* LiAg2Br3 in Cc: HSE06 hybrid DFT theoretical lowest direct bandgap 3.22 eV, theoretical E_gap with SO coupling 3.17 eV
* K2MgCr2O8·2H2O in P-1: r2SCAN meta-GGA theoretical lowest direct bandgap 3.20 eV
* GeS in R3m: HSE06 hybrid DFT theoretical lowest direct bandgap 0.74 eV, theoretical E_gap with SO coupling 0.59 eV [measured: GeS (Pnma): smallest direct gap = 1.59 eV (single crystal, 295 K, photoreflectance); GeS (orthorhombic layered alpha-GeS, Pnma): band gap = 1.69 eV (0 K, optical absorption)]
* SrVOF5 in Pbcm: r2SCAN meta-GGA theoretical lowest direct bandgap 3.37 eV
* AgGaGe2O6 in C2/c: r2SCAN meta-GGA theoretical lowest direct bandgap 1.61 eV
* C12H32CuLi2O18 in P1: HSE06 hybrid DFT theoretical lowest direct bandgap 4.45 eV
* KInP2O7 in P21/c: HSE06 hybrid DFT theoretical lowest direct bandgap 6.01 eV, theoretical E_gap with SO coupling 6.01 eV
* K3PmHo2Se6 in C2/m: r²SCAN+rVV10 (remark: 4f levels left out) theoretical lowest direct bandgap 2.70 eV
* Ba3Te2O9 in R-3c: HSE06 hybrid DFT theoretical lowest direct bandgap 4.51 eV, theoretical E_gap with SO coupling 4.52 eV, theoretical E_g^dir (with SOC) 4.52 eV
* SrMg2BiSb in P3m1: HSE06 hybrid DFT theoretical lowest direct bandgap 1.60 eV, theoretical E_gap with SO coupling 0.84 eV, theoretical E_g^dir (with SOC) 1.09 eV
* Li6Hf2ZrN6 in P-31m: HSE06 hybrid DFT theoretical lowest direct bandgap 3.52 eV, theoretical E_gap with SO coupling 2.83 eV, theoretical E_g^dir (with SOC) 3.53 eV
* BaZrSe2S in P4/mmm: HSE06 hybrid DFT theoretical lowest direct bandgap 1.23 eV, theoretical E_gap with SO coupling 0.72 eV, theoretical E_g^dir (with SOC) 1.07 eV
* Ca2CdAs2 in Cmc21: HSE06 hybrid DFT theoretical lowest direct bandgap 1.63 eV, theoretical E_gap with SO coupling 1.58 eV [measured: band gap = 1.0 eV (UV/vis absorption)]
* Cs2RbVO4 in P21/m: HSE06 hybrid DFT theoretical lowest direct bandgap 5.50 eV, theoretical E_gap with SO coupling 5.45 eV
* K5SnAs3 in P21/c: r²SCAN+rVV10 theoretical lowest direct bandgap 1.01 eV, theoretical E_gap with SO coupling 0.98 eV
* CsCoF4 in P-1: HSE06 hybrid DFT theoretical lowest direct bandgap 4.12 eV